HISS predicts that orthorhombic Ti$_6$CuRhPt$_4$ in Pmmm (remark: doubtful: it includes the strain energy of another functional's geometry) has an energy relative to the I4/mmm order of -14.64 meV/atom.

DFT-PBEsol predicts that tetragonal sodium hexafluorotantalate in P4$_2$/mcm has a formation energy of -3.2 eV/atom.

HISS gives triclinic Fe$_{10}$CoPt in P$\bar{1}$ a density of states within about 0.4 eV of the Fermi level of 0.285 states/eV per atom, a spin polarisation near the Fermi level of -29.52 % and a largest spin moment on one atom of 3.158 μB.

DFT-PBEsol predicts that monoclinic WSbS$_5$ in C2/c has a lowest optical phonon at the zone centre (negative if imaginary) of -80.84 cm⁻¹.

When BaC4O4 (I4/mcm) is measured, the volume is 13.94 Å³/atom (diffraction). DFT-PBEsol gives BaC4O4 in I41/amd a volume of 17 Å³/atom.

DFT-PBEsol gives hexagonal Ti$_4$InN$_2$S in P$\bar{6}$m2 (remark: without LO-TO splitting) a highest zone-center phonon of 592 cm-1.

DFT-r2SCAN gives trigonal SrNi$_2$O$_6$ in P$\bar{3}$1m (keeping the SrPt$_2$O$_6$ lattice) a density of states within about 0.2 eV of the Fermi level of 0.949 states/eV per atom, a spin polarisation near the Fermi level of -99.99 %, an elastic constant C11 of 49.46 GPa, an elastic constant C12 of 64.42 GPa, an elastic constant C13 of 34.85 GPa and an elastic constant C33 of 55.52 GPa.

In experiments on unstrained Gd2CuO4 (I4/mmm), the band gap is 1.41 eV (powder, diffuse reflectance). PBEsol+DMFT predicts that tetragonal gadolinium cuprate in I4/mmm (uniaxially strained by -2.4% along [100]) (remark: 4f levels left out) has a computed band gap of 0.0 eV.

DFT (LDA) predicts that orthorhombic In$_4$AlP$_4$Sb in Imm2 (under an applied pressure of 1 GPa) has a computed smallest direct gap of 0.290 eV.

DFT-r2SCAN gives tetragonal Au$_5$Cu$_3$ in P4/mmm a density of states within about 0.2 eV of the Fermi level of 0.263 states/eV per atom.

DFT-PBEsol gives RhNiAgTi3 in Amm2 a density of states within about 0.2 eV of the Fermi level of 1.294 states/eV per atom.

MACE-MPA-0 (machine-learned potential) predicts that orthorhombic Ba$_2$PtPdPb$_4$ in Amm2 has a formation energy of -0.5 eV/atom.

Experiment gives TaRu (P4/mmm) at ambient pressure a volume of 15.79 Å³/atom (diffraction). MACE-MPA-0 (machine-learned potential) gives tetragonal TaRu (under an applied pressure of 12 GPa) a volume of 15 Å³/atom.

DFT-PBEsol gives Ta2W3Mo2 in R-3m (-2% biaxial strain in the (0001) plane) a volume of 16 Å³/atom.

DFT-PBEsol gives tetragonal Ag$_2$CuTiSe$_4$ in I$\bar{4}$ a formation energy of -0.4 eV/atom.

DFT-PBEsol gives orthorhombic Ba$_2$PtPdSi$_4$ in Amm2 a formation energy of -0.7 eV/atom.

DFT-r2SCAN gives Cr8Pt in I4/mmm a density of states within about 0.2 eV of the Fermi level of 0.993 states/eV per atom, a shear modulus (Hill average) of 102.6 GPa, a Young's modulus (Hill average) of 273.2 GPa, an elastic constant C11 of 405.4 GPa, an elastic constant C12 of 202.0 GPa and an elastic constant C13 of 196.5 GPa.

rev-vdW-DF2 gives Sb2Se5 in C2/m a density of states within about 0.2 eV of the Fermi level of 0.067 states/eV per atom.

PET-MAD-S 1.6 (machine-learned potential) gives orthorhombic Bi$_3$InS$_6$ in Cmc2$_1$ a formation energy of -0.5 eV/atom.

DFT-HSE06 gives tetragonal In$_2$AgSb in P4/mmm a density of states within about 0.2 eV of the Fermi level of 0.340 states/eV per atom and a mean Fermi velocity of 10.19 10⁵ m/s.

vdW-DF-C09 gives cubic cesium hexafluoroiridate(IV) in Fm$\bar{3}$m a density of states within about 0.2 eV of the Fermi level of 0.913 states/eV per atom, a spin polarisation near the Fermi level of -97.69 % and a largest spin moment on one atom of 0.667 μB.

DFT-r2SCAN gives tetragonal InGa$_2$AlP$_4$ in P$\bar{4}$2m a computed band gap of 1.8 eV.

DFT-r2SCAN predicts that rhombohedral Tl$_3$TeO$_3$F$_3$ in R3 has a lattice constant c of 17.55 Å, a density of 7.338 g/cm³ and a mean distance to the nearest neighbour of 2.163 Å.

In the lab, NiGe (Pnma) shows a volume of 13.40 Å³/atom (diffraction). DFT-PBEsol gives NiGe in P63/mmc a volume of 14 Å³/atom.

DFT-r2SCAN predicts that hexagonal LaSeH in P$\bar{6}$m2 (keeping the LuSeH lattice) has an onset of strong absorption (10 per μm) of 3.466 eV, a reflectance at 589 nm of 26.16 %, a refractive index at 589 nm of 3.094, an extinction coefficient at 589 nm of 0.000, a refractive index at 193 nm of 1.939 and an extinction coefficient at 193 nm of 2.116.

PET-OMAD-S (machine-learned potential) predicts that rhombohedral Cd$_3$Zn$_5$Se$_4$Te$_4$ in R3m has a formation energy of -0.5 eV/atom.

PET-MAD-S 1.6 (machine-learned potential) predicts that triclinic ZrTi$_3$B$_2$ in P$\bar{1}$ (biaxial ε$_∥$ = -0.75%, (100) plane) has an energy relative to the unstrained cell of 1.493 meV/atom and a mean in-plane stress, positive in tension of -2.177 GPa.

DFT-r2SCAN predicts that Mg5Zr4 in I4/mmm (-1% biaxial strain in the (110) plane) has a computed band gap of 0.0 eV.

DFT-HSE06 predicts that tetragonal BaAg$_2$GaSe$_4$ in I$\bar{4}$2m has a lowest optical phonon at the zone centre (negative if imaginary) of 20.43 cm⁻¹.

DFT-r2SCAN gives CoAg2Cu3Sn6 in P3m1 a formation energy of 0.1 eV/atom.

SevenNet-l3i5+D3(BJ) (machine-learned potential) predicts that monoclinic Rb$_2$LaYO$_4$ in P2/m has a formation energy of -2.7 eV/atom.

DFT-HSE06 gives SrAl6 in P4/mmm (remark: doubtful: it includes the strain energy of another functional's geometry) a formation energy of -0.1 eV/atom.